disodium metasilicate [Cmc2<sub>1</sub>, No. 36]
functional: r2SCAN
formation energy: -2.56 eV per atom
measured: formation enthalpy = -2.62 eV/atom (298 K)

yttrium oxide fluoride [P-3m1, No. 164]
functional: r2SCAN+D4
volume: 13.8 Å³ per atom
measured: YOF (R-3m): volume = 13.10 Å³/atom (diffraction)